Simulation summary

According to r²SCAN+rVV10, AgI in P3m1, no. 156 has a ΔE_f of -0.23 eV atom⁻¹. In experiments on AgI (P63mc), the formation enthalpy is -62 kJ/mol (at 298 K, from a thermochemical table).
According to DFT-r2SCAN, TaSrN2 in P63/mmc, no. 194 has a ΔE_f of -1.11 eV atom⁻¹.
At the DFT-PBEsol level, WInO3 in Pm-3m, no. 221 shows a ΔE_f of -1.62 eV atom⁻¹.
According to r²SCAN+rVV10, SnCdF4 in Aem2, no. 39 has a ΔE_f of -2.46 eV atom⁻¹.
According to DFT-r2SCAN, Be3CuTa2 in R-3m, no. 166 has a ΔE_f of -0.16 eV atom⁻¹.
According to r²SCAN+U, MoCrLi2O4 in Imma, no. 74 has a ΔE_f of -2.22 eV atom⁻¹.
According to DFT-r2SCAN, OsNbB2 in Amm2, no. 38 has a ΔE_f of -0.38 eV atom⁻¹.
According to r²SCAN+rVV10, Ag5KSe in Cmcm, no. 63 has a ΔE_f of -0.28 eV atom⁻¹.
According to DFT-r2SCAN, TiRb2O3 in P21/m, no. 11 has a ΔE_f of -2.57 eV atom⁻¹.
At the DFT-r2SCAN level, IrLiSb in P4/nmm, no. 129 shows a ΔE_f of -0.48 eV atom⁻¹.
At the r²SCAN+U level, FeNiOF3 in Amm2, no. 38 shows a ΔE_f of -2.19 eV atom⁻¹.
At the DFT-r2SCAN level, Si8BAs in P1 shows a ΔE_f of 0.01 eV atom⁻¹.
At the DFT-r2SCAN level, CuYSi in P63/mmc, no. 194 shows a ΔE_f of -0.74 eV atom⁻¹.
At the HSE06+D3 level, CuI in C2/m shows a ΔE_f of -0.23 eV atom⁻¹. When CuI (marshite, F-43m) is measured, the formation enthalpy is -67.8 kJ/mol (298 K).
According to DFT-PBEsol, PdNa2H5 in P4/mmm, no. 123 has a ΔE_f of -0.26 eV atom⁻¹.
At the DFT-r2SCAN level, Be2CuNi2Co2 in I4/mmm, no. 139 shows a ΔE_f of -0.11 eV atom⁻¹.